[DFT-LDA] ReB4 in Immm, ε_biax = +2.25% in the (010) plane: calculated E_gap = 0.0 eV
[hybrid DFT (HSE06)] ZrSSe in P3m1, ε_[11-20] = -1.2%, uniaxial: calculated E_gap = 0.9 eV [lab value: ZrSSe (P-3m1): band gap = 1.46 eV (single crystal, n-type, approximate)]
[DFT (PBE)] Fe14CoNi in Cmmm, -1.5% biaxial strain parallel to (001), zero out-of-plane strain: calculated E_gap = 0.0 eV
[DFT (PBEsol)] Ca2SrZr3O9 in P4/mmm: calculated E_gap = 3.2 eV
[DFT-LDA] Ag6GeCrS8 in Pm: calculated E_gap = 0.2 eV
[DFT (PBEsol)] HfNbSe4, sheet, ε_yy = +1%, other strain components zero, y in-plane and ⊥ shortest lattice vector: calculated E_gap = 0.0 eV
[GLLB-SC] Bi2Te2Se, sheet: calculated E_gap = 2.1 eV
[DFT-LDA] BaTiS3 in Pm-3m: calculated E_gap = 0.0 eV [lab value: BaTiS3 (quasi-1D hexagonal, P63cm): band gap = 0.35 eV (polarised infrared transmission)]
[vdW-DF-C09] Ni3Sn3Sb in Cm, ε_biax = +0.5% in the (100) plane: calculated E_gap = 0.0 eV
[rSCAN] Zn2GeSiN4 in P21, ε_[100] = -1%, uniaxial: calculated E_gap = 3.0 eV
[DFT (PBE)] InGa5P3As3 in P3m1, at 4.5 GPa: calculated E_gap = 0.8 eV
[DFT-LDA] K6ZnS4 in P63mc, +1.5% uniaxial strain along [11-20]: calculated E_gap = 1.8 eV
[PBEsol0] Rb2MoO4 in C2/m, +2.25% strain along [100], no Poisson relaxation: calculated E_gap = 6.7 eV
[PBE0] SrCa2F6 in I4/mmm, +2% biaxial strain parallel to (001), zero out-of-plane strain: calculated E_gap = 9.4 eV
[revPBE] ScGaN2 in P4/mmm, +1.6% uniaxial strain along [110]: calculated E_gap = 0.0 eV
[DFT (PBE)] PbSi3C4 in P3m1, +1.5% uniaxial strain along [11-20]: calculated E_gap = 0.2 eV